First-principles data

1. Sc3RuAg2 [P4/mmm], keeping the Sc3RuPt2 lattice: r2SCAN resistivity ρ at 300 K 12 μΩ-cm
2. BaCaCu [P4/nmm], keeping the BaCaZn lattice: PBEsol resistivity ρ at 300 K 48 μΩ-cm
3. ZrAsP [P4/nmm]: PBEsol resistivity ρ at 300 K 42 μΩ-cm
4. HfAl2Si [I-4m2]: r2SCAN resistivity ρ at 300 K 21 μΩ-cm
5. LaCu2Ga3 [P6/mmm]: r2SCAN resistivity ρ at 300 K 16 μΩ-cm
6. LaYGaZn [F-43m]: r2SCAN resistivity ρ at 300 K 53 μΩ-cm
7. HfTaAg [P4/nmm]: PBEsol resistivity ρ at 300 K 25 μΩ-cm
8. HfTaNbMo3 [Cmm2]: r2SCAN resistivity ρ at 300 K 16 μΩ-cm
9. RuSi [P2_1/c], keeping the CoSi lattice: r2SCAN resistivity ρ at 300 K 18 μΩ-cm
10. Ta2WMo [Fm-3m]: r2SCAN (remark: doubtful: two programs disagree under PBEsol) resistivity ρ at 300 K 6 μΩ-cm
11. Nb3Ru [Pm-3n]: PBEsol resistivity ρ at 300 K 29 μΩ-cm
12. CaZn2AlSi [I-4m2]: r2SCAN resistivity ρ at 300 K 11 μΩ-cm
13. TiNbGaC [P6_3mc]: PBEsol resistivity ρ at 300 K 21 μΩ-cm
14. BaSrPd2Al4 [Amm2]: r2SCAN resistivity ρ at 300 K 27 μΩ-cm
15. CaAu2 [Imma]: r2SCAN resistivity ρ at 300 K 13 μΩ-cm
16. TaWCo6 [P4/mmm]: PBEsol resistivity ρ at 300 K 13 μΩ-cm
17. Ti2PtN [R-3m]: PBEsol resistivity ρ at 300 K 23 μΩ-cm
18. HfTiN2 [P-3m1]: r2SCAN resistivity ρ at 300 K 22 μΩ-cm
19. YRu2AsSi [I4mm]: PBEsol resistivity ρ at 300 K 13 μΩ-cm
20. Sr2Au [I4/mcm]: PBEsol resistivity ρ at 300 K 36 μΩ-cm
21. TaNiSi [P-62m]: PBEsol resistivity ρ at 300 K 122 μΩ-cm
22. V2CGe [P63/mmc], at 6 GPa: PBEsol resistivity ρ at 300 K 21 μΩ-cm; vs measured: V2CGe (P63/mmc) at ambient pressure: resistivity 21 μΩ cm (295 K)
23. CaAg3Si [I4mm]: PBEsol resistivity ρ at 300 K 17 μΩ-cm
24. MgIrCuAl [F-43m]: r2SCAN resistivity ρ at 300 K 6 μΩ-cm